According to SCAN+rVV10, Ta5Ru3 (Cmmm) has a DOS within ~0.2 eV of EF of 0.553 states/eV per atom. At the AM05 level, CdZnIn4O8 (R3m) shows a formation energy of -1.47 eV per atom. At the PET-OMat-S (machine-learned potential) level, ErRh2PtB (P4/mmm) shows a lowest optical-branch frequency at the BZ center (negative for an imaginary mode) of 84.85 cm-1. At the HISS level, Ta4Pd (Fmmm, no. 69) shows a mean atomic volume of 17.4 Å³/atom. According to r2SCAN meta-GGA, Al3BP3As (Pmm2, no. 25) (-1.5% (001) biaxial strain) has an E_strain of 4.401 meV/atom and an average in-plane stress (tensile positive) of -2.579 GPa. At the DFT (PBEsol) level, Y2AgO2 (I4/mmm, no. 139) shows a bulk modulus of 84 GPa. According to HISS, Zn7S3Te4 (Imm2, no. 44) has a calculated smallest direct gap of 1.963 eV. At the HSE06+D3(BJ) level, MgTaVO2F8 (Cm, no. 8) shows a bulk modulus of 26 GPa. At the HSE06 hybrid DFT level, In3Ga2P3As2 (Imm2) (-1% biaxial strain in the (001) plane) shows a longest In–neighbour distance in the first coordination sphere of 2.604 Å and a (001) out-of-plane strain of 0.961 %. According to SevenNet-l3i5 (machine-learned potential), La4BiSbO4 (Cmmm) has a bulk modulus of 60 GPa. According to DFT (PBEsol), ordered Cs0.5K0.5ZnP (P-3m1, no. 164) has a me* of 0.40 mₑ. At the DFT-LDA level, CuHg2As2O8 (P-1, no. 2) shows a net spin moment of 0.00 μB/atom. At the r2SCAN meta-GGA level, TaNb2HfC4 (P3m1, no. 156) (remark: without LO-TO splitting) shows a top zone-centre optical mode of 620 cm-1. At the DFT-LDA level, YPtAuAg (I-4m2) (+0.5% uniaxial strain along [001]) shows a mean atomic volume of 17.7 Å³/atom. According to MACE-MPA-0 (machine-learned potential), ordered HfTaSi0.25Ge0.75 (Amm2, no. 38) has a mean atomic volume of 18.2 Å³/atom. At the PET-OMAD-S (machine-learned potential) level, hafnium dioxide (P4_2/nmc, no. 137) shows an elastic tensor component C44 of 28.44 GPa and a Poisson's ratio (Voigt–Reuss–Hill average) of 0.323. In the lab, HfO2 (phase not stated) shows a Poisson's ratio of 0.2. At the MACE-MPA-0 (machine-learned potential) level, ordered Si0.5Ge0.5 (P6_3mc, no. 186) (remark: without LO-TO splitting) shows a top zone-centre optical mode of 317 cm-1. In experiments on Si0.5Ge0.5 (diamond-type random alloy, Fd-3m), the highest zone-centre phonon is 490 cm⁻¹ (film, 300 K, Raman scattering). At the PBE0 level, ordered Sc0.4Ga0.4In0.2N (Immm, no. 71) shows an isotropic shear modulus μ (Hill approximation) of 132.7 GPa, an E_VRH of 330.6 GPa, a max. Γ phonon freq. (computed cell) of 695.2 cm-1, a Poisson's ratio (Voigt–Reuss–Hill average) of 0.246, a polycrystalline longitudinal elastic wave velocity vl of 7.878 km/s and a transverse wave speed cT in a polycrystalline solid of 4.573 km/s. According to MACE-MPA-0 (machine-learned potential), AlB6N4P3 (R3m, no. 160) (+1.5% (0001) biaxial strain) has a lowest optical-branch frequency at the BZ center (negative for an imaginary mode) of 85.33 cm-1. According to r2SCAN+rVV10, lithium zinc arsenide (R-3m, no. 166) has a directional harmonic mean hole mass ⟨1/mh*⟩⁻¹ of 0.219 mₑ. At the HSE06 hybrid DFT level, CdIn2SiAs2P2 (Fmm2, no. 42) shows a calculated energy gap of 1.47 eV. At the HSE06 hybrid DFT level, SrAl (Cmcm, no. 63) shows a DOS within ~0.2 eV of EF of 0.659 states/eV per atom and a ⟨vF⟩ of 3.968 10⁵ m/s. At the PET-OMAD-S (machine-learned potential) level, CuSn2Sb (R3m, no. 160) shows a lowest optical-branch frequency at the BZ center (negative for an imaginary mode) of 79.14 cm-1. According to vdW-DF3-opt1, ScAuS2 (P3m1, no. 156) has a calculated energy gap of 1.13 eV.